Simulation summary

* orthorhombic nickel monosilicide (NiSi) in Pmmn, orthorhombic, ε_biax = +0.75% in the (001) plane: DFT (PBE) atomic volume 11.8 Å^3/atom [experimental value: unstrained NiSi (Pnma): volume 12.09 Å³/atom (diffraction)]
* cubic Lu-Y-Os-Cu compound LuYOsCu in F-43m, cubic, cell parameters taken from LuYOsAg: DFT (PBEsol) density of states within about 0.2 eV of the Fermi energy 0.557 states/eV per atom, avg. Fermi velocity vF 5.491 10⁵ m/s
* rhombohedral YLuSe₂F₂ in R-3m, rhombohedral, +1.6% biaxial strain parallel to (0001), zero out-of-plane strain: DFT (PBEsol) me* 0.53 m₀
* tetragonal barium dioxide, under uniaxial strain of +2% in the [100] direction, other dimensions fixed: DFT (PBEsol) calculated smallest valence-to-conduction band gap at the same k-point 2.049 eV
* tetragonal Cr-Fe-Cu-In compound CrFeCuIn in P4mm, tetragonal, under an applied pressure of 4 GPa: DFT (PBE) (remark: not the ground state) net spin moment 1.27 μB/atom
* VMnO3 in R32: RPBE maximum local spin moment 4.079 μ_B
* germanium(II) selenide (GeSe), 2D sheet: DFT-LDA EA 3.53 eV
* orthorhombic ruthenium cobalt iridium silicide (RuCo₂IrSi₈) in Pmmm, orthorhombic: DFT (PBE) (remark: doubtful: it includes the strain energy of another functional's geometry) formation energy per atom -0.35 eV/atom